Q: What does r²SCAN give for Mo3VSn3SbO16 (space group Cmm2)?
A: The cell volume per atom is 11.5 A^3/atom.

Q: What does r²SCAN give for GaNi6Fe5 (space group P-3m1)?
A: The cell volume per atom is 11.4 A^3/atom.

Q: What does r²SCAN+rVV10 give for ordered Sn0.75Ge0.25Se (space group Pm)?
A: The cell volume per atom is 26.4 A^3/atom.

Q: What does r²SCAN give for BeThN2 (space group P21/c)?
A: The cell volume per atom is 12.3 A^3/atom.

Q: What does r²SCAN give for Ti4Rb18O17 (space group P-1)?
A: The cell volume per atom is 22.6 A^3/atom.

Q: What does r²SCAN give for PdRhBa2 (space group R-3m)?
A: The cell volume per atom is 38.1 A^3/atom.

Q: What does HSE06+D3 give for W3S7Br4 (space group P2_1/m)?
A: The cell volume per atom is 24.4 A^3/atom.

Q: What does r²SCAN give for WMgNaN3 (space group C2/m)?
A: The cell volume per atom is 13.1 A^3/atom.

Task: estimate the r²SCAN+rVV10 result for alpha-tetraphosphorus heptasulfide.
Answer: cell volume per atom 23.8 A^3/atom

Q: What does r²SCAN give for Sr4GeSi3O8(OH)8 (space group C2)?
A: The cell volume per atom is 11.0 A^3/atom.

Q: What does r²SCAN+rVV10 give for BeCaBa2O4 (space group P2_1/c)?
A: The cell volume per atom is 15.6 A^3/atom.

Task: estimate the r²SCAN+rVV10 result for HfGaSe3 (space group R3m).
Answer: cell volume per atom 24.9 A^3/atom

Task: estimate the HSE06 result for ordered Sc2Se2.5S0.5 (space group C2/m).
Answer: cell volume per atom 23.8 A^3/atom

Q: What does r²SCAN give for Ir2Si2O7 (space group C2/m)?
A: The cell volume per atom is 11.1 A^3/atom.

Task: estimate the r²SCAN result for AuPdFe2 (space group P4mm).
Answer: cell volume per atom 14.3 A^3/atom

Q: What does r²SCAN+rVV10 give for LiP3 (space group Pmn2_1)?
A: The cell volume per atom is 19.2 A^3/atom.

Q: What does r²SCAN give for Ge2SiN4 (space group R-3)?
A: The cell volume per atom is 11.6 A^3/atom.

Task: estimate the r²SCAN result for Nb2Ta9Au3CaO30 (space group R3).
Answer: cell volume per atom 12.4 A^3/atom

Q: What does r²SCAN give for MoSi2-type Al2Fe?
A: The cell volume per atom is 12.7 A^3/atom.

Q: What does r²SCAN+rVV10 give for ordered Mg0.5Cd0.5Te (space group I-42d)?
A: The cell volume per atom is 34.0 A^3/atom.

Task: estimate the r²SCAN+rVV10 result for NaLi2Sr8Cu2Si4Cl5 (space group P2/m).
Answer: cell volume per atom 26.2 A^3/atom

Task: estimate the r²SCAN result for Al16Pd7Ti6 (space group I4mm).
Answer: cell volume per atom 15.7 A^3/atom

Task: estimate the r²SCANh result for Ga16PdCu15Se16S15I (space group P1).
Answer: cell volume per atom 20.5 A^3/atom

Q: What does r²SCAN+rVV10 give for lead monosulfide (PbS) (space group C2/m)?
A: The cell volume per atom is 34.5 A^3/atom.
Experiment gives PbS (Fm-3m) a volume of 25.86 Å³/atom (120 K, diffraction).

Task: estimate the GGA-PBEsol result for Th2CH2 (space group P-3m1).
Answer: cell volume per atom 15.4 A^3/atom

Task: estimate the r²SCAN result for Al2InP3 (space group Cmc2_1).
Answer: cell volume per atom 22.1 A^3/atom

Task: estimate the r²SCAN result for K6Rb8Si4Te3F24 (space group R-3m).
Answer: cell volume per atom 22.4 A^3/atom

Q: What does r²SCAN give for LaNa6Sb3 (space group R-3m)?
A: The cell volume per atom is 27.2 A^3/atom.

Task: estimate the LDA result for ZnAu2IrZr2 (space group Amm2).
Answer: cell volume per atom 17.1 A^3/atom

Q: What does r²SCAN give for HfNa8O6 (space group R-3)?
A: The cell volume per atom is 12.7 A^3/atom.

Q: What does r²SCAN+rVV10 give for ordered Ga0.25Al0.75Te (space group P3m1)?
A: The cell volume per atom is 31.0 A^3/atom.

Q: What does r²SCAN give for B3S4I (space group P3_121)?
A: The cell volume per atom is 32.6 A^3/atom.